DFT results

Formula	Symmetry	Functional	Volume per atom [Å3/atom]	experiment
Cs2CoRhS4	Fddd	r2SCAN+rVV10	28	-
ZrPd₈ intermetallic	#139	r2SCAN	15	-
PbFe₃O(PO₄)₃	#11	r2SCAN+U	12	-
Y₄MgAu₅ intermetallic	#123	r2SCAN	22	-
Pb₃P₆O₆N₈	#147	r2SCAN	12	-
MgPt₇Ge₂Bi₂	#139	r2SCAN	20	-
La3Ni8Ag	R3m	r2SCAN	15	-
cesium potassium plutonium chloride (Cs₂KPuCl₆)	#14	r2SCAN+rVV10	35	-
NaVF6	C2/m	r2SCAN	16	-
cesium manganese zirconium chloride (Cs₃MnZr₇Cl₂₀)	#167	r2SCAN+rVV10	27	-
Ac₂Mn₂O₃Se₂	#139	r2SCAN	19	-
La3Fe2In3	C2/m	r2SCAN	26	-
LaNi₂Zn₉ intermetallic	#141	r2SCAN	15	-
MnCu₆Au₅ intermetallic	#71	r2SCAN	14	-
yttrium titanium iridium silicide (Y₂TiIr₄Si₃)	#115	r2SCAN	17	-
Cs2RbHgCl5	Cmc21	r2SCAN+rVV10	34	-
K2SnCl4·H2O	Pnma	r2SCAN	23	volume = 22.12 Å³/atom (100 K, diffraction)
calcium indium antimonide (CaIn₂Sb₂)	#194	r2SCAN+rVV10	32	-
C₈H₂₀BNaO₄	#18	r2SCAN+rVV10	9	-
Ba₃Sr₃Au₄ intermetallic	#38	r2SCAN	35	-
La₃Zn₂Ga intermetallic	#123	r2SCAN	27	-
RhGeSe	P21	r2SCAN	18	-
Ca3GaSn12	P4/mmm	r2SCAN	26	-
Sc₂CS	#166	r2SCAN	15	-